First-principles data

AgAlCuPt (Pmmm, No. 47) by r2SCAN -> average volume per atom 14.4 Å3/atom
AgCaCsH4 (I4mm, No. 107) by PBEsol (remark: without LO-TO splitting) -> highest optical phonon frequency at Γ 1510 cm-1
InNb3 (Pm-3n, No. 223), (110) biaxial strain, ε = -0.5% by HSE06 -> density of electronic states g(E) within roughly 0.2 eV on either side of the Fermi level 1.170 states/eV per atom, E_strain -0.906 meV per atom, mean biaxial stress (tension positive) 0.714 GPa
ordered Cs0.5Rb0.5Br (R-3m, No. 166), under 3 GPa pressure by HSE06 -> computed direct band gap 5.875 eV
SrCa2Mg6N6 (P-31m) by PBEsol -> conduction-band effective mass 0.21 mₑ
SrGeSe2 (Cm) by LAK -> reciprocal of the direction-averaged inverse hole effective mass 0.379 mₑ
As2CuO2Y2Zn (P-4m2, No. 115) by r2SCAN -> computed bandgap 0.00 eV
ordered Sr1.5Ca0.5Li (P4/mmm, No. 123) by LDA -> average volume per atom 37.6 Å3/atom
Al2NbTi (P4/mmm, No. 123) by OFR2 -> density of electronic states g(E) within roughly 0.2 eV on either side of the Fermi level 0.594 states/eV per atom, Fermi-surface average of vF 4.781 10⁵ m/s
sodium hydride (Fm-3m, No. 225) by PBEsol -> average volume per atom 13.8 Å3/atom; vs measured: volume = 14.53 Å³/atom (diffraction)
CN2Nb4Ta2 (C2, No. 5) by r²SCAN+SOC -> ΔEf -0.94 eV/atom
AlNbTiW (P4mm, No. 99), under 5 GPa pressure by PET-MAD-S 1.6 (machine-learned potential) (remark: without LO-TO splitting) -> highest optical phonon frequency at Γ 320 cm-1